At the HSE06@PBE level, the (010) face of monoclinic BaNCSCl (P21/m, No. 11) (t_film = 9.3 Å) shows a computed smallest direct gap of 5.337 eV.

At the PET-OMat-S (machine-learned potential) level, monoclinic PdPt2Ni3Ge2Si (Pm, No. 6) shows a volume of 13.7 Å³/atom.

At the DFT (LDA) level, N on the O site (N_O) (3-fold site) in orthorhombic Cs2PbO3 (Cmcm, No. 63) (dopant: N, 16.7%) shows a net spin moment of the cell of 1 μB and a largest spin moment on one atom of 1.036 μB.

At the DFT-PBE level, a two-dimensional structure of Sn4S2TeSe shows an electron affinity of 3.48 eV.

According to SevenNet-0 (machine-learned potential), a neutral Si vacancy (V_Si) (site 2 of 6) in rhombohedral Ge4Si3 (R3m, No. 160) (germanium-rich, 42 atoms/cell) has a defect formation energy of 1.52 eV.

At the optB88-vdW level, a sheet of Ge4SSe3 (Pmc21) (2 layers) shows a computed band gap of 1.21 eV. Measurements on GeS0.25Se0.75 (alloy, Pnma) find a band gap of 1.27 eV (nanostructure, diffuse reflectance).

According to DFT-PBE, the (10-10) surface of wurtzite InP (P63mc) (14.5 Å film) has an electron affinity of 4.29 eV. Measurements on InP (F-43m) find an electron affinity of 4.4 eV (300 K).

At the DFT-PBE level, the (11-20) face of hexagonal NiAg (P-6m2, No. 187) (t_film = 6.8 Å) shows a work function of 4.33 eV.

At the MACE-MPA-0 (machine-learned potential) level, orthorhombic Sn2Si2GeC3 (Fmm2, No. 42) shows a bulk modulus of 139 GPa.

At the HSE06@PBE level, the (11-20) face of rhombohedral ordered Mg0.5Zn0.5Se (R3m, No. 160) (t_film = 8.1 Å) shows a computed smallest direct gap of 3.356 eV.

According to DFT (r2SCAN), the (010) face of orthorhombic Fe3CoPdNi (Amm2, No. 38) (t_film = 5.5 Å) (remark: doubtful: it includes the strain energy of another functional's geometry) has a surface energy of 2.24 J/m2.

According to r²SCAN+SOC, Cd on the Al site (Cd_Al) in tetragonal ordered Al0.5Ga0.5P (P-4m2, No. 115) (substituted fraction x = 1/8) (remark: doubtful: it includes the strain energy of another functional's geometry) has a substitution energy of 2.18 eV.

According to DFT (r2SCAN), cubic Al4CoRu3 (Im-3m, No. 229) (remark: doubtful) has a density of states within about 0.4 eV of the Fermi level of 0.620 states/eV per atom.

According to PBEsol+D3(BJ), Zn substituting for Al (site 3 of 4) in Al4TeSeS2 (P3m1) (1 in 16) (remark: doubtful: the moment doesn't fit the electron count, so bands are partly filled on this k-mesh) has a net spin moment of the cell of 0.556 μB and a largest spin moment on one atom of 0.076 μB.

At the PET-OMat-S (machine-learned potential) level, the (100) face of tetragonal HfO2 (t_film = 7.2 Å) shows a surface energy of 0.97 J/m2.

According to DFT (r2SCAN), monoclinic BaBiO3 (C2/m, No. 12) has an energy of formation of -2.03 eV/atom.

According to DFT (r2SCAN), the (001) face of monoclinic ZrO2 (t_film = 10.6 Å) (remark: doubtful: the cells may differ in a second way, such as a distortion that only some of them made, so their differences needn't come from the stated change) has a surface energy of 1.58 J/m2. When ZrO2 (monoclinic, P21/c) is measured, the mean surface energy is 3.4 J/m² (surface enthalpy, anhydrous surface, averaged over facets, calorimetry on nanoparticles).

At the DFT (r2SCAN) level, WNbS2Se2 (P3m1) (remark: doubtful) shows a density of states within about 0.4 eV of the Fermi level of 0.370 states/eV per atom.

According to LAK, the (10-10) face of B4 MgS (t_film = 3.5 Å) has a computed smallest direct gap of 4.412 eV.

According to MACE-MPA-0 (machine-learned potential), a two-dimensional structure of Hf2TiZrSe7Te has an energy of mixing from Hf3ZrSe7Te and Ti3ZrSe7Te as such sheets of 5.312 meV/atom.

According to DFT (LDA), a neutral S-on-Se antisite in a sheet of In2SeS (36-atom cell) has a computed widest gap near the Fermi level of 1.789 eV and a computed gap between filled and empty levels of 1.789 eV.

According to DFT-PBE, Pb on the Li site (Pb_Li) (3-fold site) in rhombohedral Li8SnO6 (R-3, No. 148) (dopant: Pb, 6.25%) has a computed widest gap near the Fermi level of 1.473 eV and a computed gap between filled and empty levels of 0.384 eV.

At the DFT (r2SCAN) level, Bi substituting for Si (site 3 of 5) in PbSi5Ge6 (P3m1) (6.67% Bi) shows a lattice constant a of 4.037 Å, a lattice constant c of 19.89 Å, a mean distance from the doped site to its 4 nearest neighbours of 2.748 Å and a change in volume per atom of 2.737 %.

According to HSE06@PBE, the (010) face of orthorhombic MgZn2O3 (Imm2, No. 44) (t_film = 4.8 Å) has a computed smallest direct gap of 3.929 eV. Experimentally, MgZn2O3 (alloy, P63mc) has a band gap of 3.99 eV (film, optical transmission).